At the r2SCAN+rVV10 level, NiTeSe5 [No. 1] shows a heat of formation of -0.07 eV atom⁻¹.

At the r2SCAN+rVV10 level, MnIrGe [No. 189] shows a heat of formation of -0.42 eV atom⁻¹.

At the r2SCAN level, Cd3IrO6 [No. 14] shows a heat of formation of -1.06 eV atom⁻¹.

According to r2SCAN+U, ErMg2ScO5 [No. 55] (no spin) has a heat of formation of -3.51 eV atom⁻¹.

At the r2SCAN level, CaCuNiTe3 [No. 129] shows a heat of formation of -0.58 eV atom⁻¹.

At the r2SCAN level, Ge3WN4 [No. 1] shows a heat of formation of -0.24 eV atom⁻¹.

According to r2SCAN+U, PtTiF4 [Pmma] has a heat of formation of -2.56 eV atom⁻¹.

At the r2SCAN+rVV10 level, GeSe3 [P1] shows a heat of formation of -0.21 eV atom⁻¹.

At the r2SCAN+rVV10 level, NaFeSe2 [No. 146] shows a heat of formation of -0.65 eV atom⁻¹.

According to r2SCAN, Li2NiSc2O5 [No. 160] has a heat of formation of -2.75 eV atom⁻¹.

At the r2SCAN+U+rVV10 level, FeNb2O7 [P-1] shows a heat of formation of -2.47 eV atom⁻¹.

According to r2SCAN, Ti3Mn3GeSi2 [Pnma] has a heat of formation of -0.62 eV atom⁻¹.

According to HSE06, Cs7Sc4VS12 [No. 156] has a heat of formation of -1.61 eV atom⁻¹.

According to r2SCAN, Tl4TiO4 [No. 82] has a heat of formation of -1.58 eV atom⁻¹.

At the r2SCAN level, TiGe5 [Pmma] shows a heat of formation of -0.14 eV atom⁻¹.

At the r2SCAN level, Zr2AgB3 [No. 164] shows a heat of formation of -0.78 eV atom⁻¹.

According to r2SCAN, DyMn3Si [P4/nmm] has a heat of formation of -0.36 eV atom⁻¹.

At the r2SCAN+rVV10 level, Sc3AsO6 [No. 14] shows a heat of formation of -3.17 eV atom⁻¹.

According to r2SCAN, magnesium aluminium oxide [No. 20] has a heat of formation of -3.12 eV atom⁻¹. Experimentally, MgAl2O4 (Fd-3m) has a formation enthalpy of -2299 kJ/mol (298 K, NIST-JANAF thermochemical tables).

At the r2SCAN+rVV10 level, In2GeTe4 [P1] shows a heat of formation of -0.24 eV atom⁻¹.

At the r2SCAN level, FeAlGe2 [No. 129] shows a heat of formation of 0.10 eV atom⁻¹.

At the r2SCAN level, BaVSe4 [No. 1] shows a heat of formation of -1.24 eV atom⁻¹.

At the r2SCAN level, Zn3GeO5 [No. 194] shows a heat of formation of -1.51 eV atom⁻¹.

At the r2SCAN level, NiAuB [No. 63] shows a heat of formation of -0.08 eV atom⁻¹.